{"compound": "ordered Hf0.2Zr0.8Se2", "space_group": "R-3m, #166", "method": "DFT-r2SCAN", "DOS within ~0.4 eV of EF [states/eV per atom]": 0.249}
{"compound": "Lu2Ni12P7", "space_group": "P-6", "method": "optB88-vdW", "DOS within ~0.4 eV of EF [states/eV per atom]": 0.504}
{"compound": "Co5Pd3SiGe3", "space_group": "P3m1, #156", "method": "DFT-PBEsol", "DOS within ~0.4 eV of EF [states/eV per atom]": 0.796, "spin polarisation near the Fermi level [%]": -14.83, "largest atomic spin magnetic moment [μB]": 0.612}
{"compound": "Ta4WMo3N8", "space_group": "C2/m, #12", "system": "(010) biaxial strain, ε = +0.75%", "method": "DFT (LDA)", "DOS within ~0.4 eV of EF [states/eV per atom]": 0.407}
{"compound": "La3FeAl2O9", "space_group": "P4/mmm, #123", "system": "-1% uniaxial strain parallel to [001]", "method": "DFT-PBEsol", "DOS within ~0.4 eV of EF [states/eV per atom]": 0.191, "spin polarisation near the Fermi level [%]": -62.05, "largest atomic spin magnetic moment [μB]": 2.208, "total energy per atom referenced to zero strain [meV/atom]": 1.146, "uniaxial stress (tension positive) [GPa]": -3.062}
{"compound": "Ta3C2Si", "space_group": "P63/mmc, #194", "system": "(0001) biaxial strain, ε = -1.5%", "method": "DFT-PBE", "DOS within ~0.4 eV of EF [states/eV per atom]": 0.431}
{"compound": "HfZrMoN3", "space_group": "P3m1, #156", "system": "(0001) biaxial strain, ε = +2.4%", "method": "r2SCAN+rVV10", "DOS within ~0.4 eV of EF [states/eV per atom]": 0.406}
{"compound": "ordered In0.5Al0.5Sb", "space_group": "Cm, #8", "system": "uniaxial ε_[010] = +2%, ε⊥ = 0", "method": "DFT (LDA)", "DOS within ~0.4 eV of EF [states/eV per atom]": 0.540}
{"compound": "Ca5Ge3H", "space_group": "I4/mcm, #140", "method": "DFT-PBE", "remark": "doubtful", "DOS within ~0.4 eV of EF [states/eV per atom]": 0.429}
{"compound": "BaZrNi8Sn2", "space_group": "Cmmm", "system": "-2.25% uniaxial strain along [100], other dimensions held", "method": "DFT-PBE", "DOS within ~0.4 eV of EF [states/eV per atom]": 0.927, "total energy per atom referenced to zero strain [meV/atom]": 4.923, "uniaxial stress (tension positive) [GPa]": -4.275}
{"compound": "Be12Co", "space_group": "I4/mmm, #139", "system": "(001) biaxial strain, ε = -1.5%", "method": "DFT-PBE", "DOS within ~0.4 eV of EF [states/eV per atom]": 0.166}
{"compound": "klockmannite CuSe", "space_group": "P63/mmc", "system": "+1.5% biaxial strain in the (0001) plane", "method": "DFT-PBE", "DOS within ~0.4 eV of EF [states/eV per atom]": 0.394, "total energy per atom referenced to zero strain [meV/atom]": 4.710, "average in-plane stress (tensile positive) [GPa]": 2.464}
{"compound": "K3BiNb2O9", "space_group": "P4mm, #99", "system": "(001) biaxial strain, ε = +2.4%", "method": "DFT-PBE", "DOS within ~0.4 eV of EF [states/eV per atom]": 0.183, "average in-plane stress (tensile positive) [GPa]": 7.192}
{"compound": "Sc", "space_group": "Fm-3m, #225", "method": "DFT-r2SCAN", "DOS within ~0.4 eV of EF [states/eV per atom]": 1.791, "G_Hill [GPa]": 17.93, "isotropic Young's modulus in the Voigt–Reuss–Hill (VRH) scheme [GPa]": 48.28, "ΔE vs. HCP [meV/atom]": 59.62, "Poisson's ratio (Voigt–Reuss–Hill average)": 0.346, "vL (polycrystal) [km s⁻¹]": 5.062, "measured": "Sc (P63/mmc): shear modulus = 29.4 GPa (298 K), Young's modulus = 74.4 GPa (CRC handbook value), Poisson's ratio = 0.269, longitudinal speed of sound = 5.57 km/s (polycrystal, transducer transit time)"}
{"compound": "Mg6CoNi2", "space_group": "P2, #3", "method": "DFT-PBE", "DOS within ~0.4 eV of EF [states/eV per atom]": 0.638, "spin polarisation near the Fermi level [%]": -27.06, "largest atomic spin magnetic moment [μB]": 0.988}
{"compound": "TaNbV2O8", "space_group": "P-1, #2", "system": "ISPIN = 1", "method": "DFT-r2SCAN", "DOS within ~0.4 eV of EF [states/eV per atom]": 0.757}
{"compound": "Hf3MoN4", "space_group": "Pmn21", "system": "+2.4% uniaxial strain along [001], other dimensions held", "method": "DFT (LDA)", "DOS within ~0.4 eV of EF [states/eV per atom]": 0.397, "total energy per atom referenced to zero strain [meV/atom]": 10.20, "uniaxial stress (tension positive) [GPa]": 12.11}
{"compound": "Ir5Co3Al8", "space_group": "Amm2, #38", "system": "biaxially strained by +2% in the (100) plane, cell otherwise fixed", "method": "DFT (LDA)", "DOS within ~0.4 eV of EF [states/eV per atom]": 0.325, "total energy per atom referenced to zero strain [meV/atom]": 15.75, "average in-plane stress (tensile positive) [GPa]": 9.768}
{"compound": "Co2Si", "space_group": "I4/mmm", "method": "DFT-PBEsol", "DOS within ~0.4 eV of EF [states/eV per atom]": 0.978, "spin polarisation near the Fermi level [%]": -39.94, "largest atomic spin magnetic moment [μB]": 0.750}
{"compound": "Sn2SrCaNb4O12", "space_group": "I4/mmm, #139", "method": "DFT-r2SCAN", "DOS within ~0.4 eV of EF [states/eV per atom]": 0.289}
{"compound": "MoCu5", "space_group": "R-3c", "system": "+1.5% biaxial strain in the (0001) plane", "method": "DFT (LDA)", "DOS within ~0.4 eV of EF [states/eV per atom]": 0.785, "total energy per atom referenced to zero strain [meV/atom]": 5.219, "average in-plane stress (tensile positive) [GPa]": 4.662}
{"compound": "PdAs2", "space_group": "Pa-3, #205", "method": "WC", "DOS within ~0.4 eV of EF [states/eV per atom]": 0.271}
{"compound": "Cr2MnSb3", "space_group": "P-3m1", "system": "+1% biaxial strain in the (0001) plane, other dimensions held", "method": "DFT-r2SCAN", "DOS within ~0.4 eV of EF [states/eV per atom]": 0.439, "spin polarisation near the Fermi level [%]": 27.84, "largest atomic spin magnetic moment [μB]": 3.542}
{"compound": "PbSi5C2Ge4", "space_group": "Pm, #6", "system": "at the lattice parameters of SnSi5C2Ge4", "method": "GFN1-xTB (tight binding)", "DOS within ~0.4 eV of EF [states/eV per atom]": 0.280}
{"compound": "ordered FeGe1.5Si0.5", "space_group": "Fmm2, #42", "system": "+3% shear deformation between [001] and [010]", "method": "DFT-PBE", "DOS within ~0.4 eV of EF [states/eV per atom]": 0.420, "largest atomic spin magnetic moment [μB]": 1.321}
{"compound": "CaPtGa", "space_group": "Pnma, #62", "system": "uniaxial ε_[100] = +2%, ε⊥ = 0", "method": "DFT-r2SCAN", "DOS within ~0.4 eV of EF [states/eV per atom]": 0.524, "total energy per atom referenced to zero strain [meV/atom]": 2.910, "uniaxial stress (tension positive) [GPa]": 2.155}
{"compound": "NbSb2", "space_group": "C2/m, #12", "method": "WC", "DOS within ~0.4 eV of EF [states/eV per atom]": 0.258}
{"compound": "NbWO4", "space_group": "P21/c", "system": "at 6 GPa", "method": "PW91", "DOS within ~0.4 eV of EF [states/eV per atom]": 0.909}
{"compound": "CrTiNbN3", "space_group": "P-3m1, #164", "method": "WC", "DOS within ~0.4 eV of EF [states/eV per atom]": 0.459, "spin polarisation near the Fermi level [%]": 0.31, "largest atomic spin magnetic moment [μB]": 2.029}
{"compound": "Nb2WMoS8", "space_group": "Pmm2, #25", "system": "(010) biaxial strain, ε = +1%", "method": "rev-vdW-DF2", "DOS within ~0.4 eV of EF [states/eV per atom]": 0.394, "total energy per atom referenced to zero strain [meV/atom]": 2.911, "average in-plane stress (tensile positive) [GPa]": 2.541}
{"compound": "GeBi2Ga2Te7", "space_group": "P-3m1", "system": "on the lattice of GeBi2Sb2Te7", "method": "rev-vdW-DF2", "DOS within ~0.4 eV of EF [states/eV per atom]": 0.334}
{"compound": "Co2Ni3Si10", "space_group": "I4/mmm, #139", "system": "(001) biaxial strain, ε = -1.5%", "method": "optB88-vdW", "DOS within ~0.4 eV of EF [states/eV per atom]": 0.213}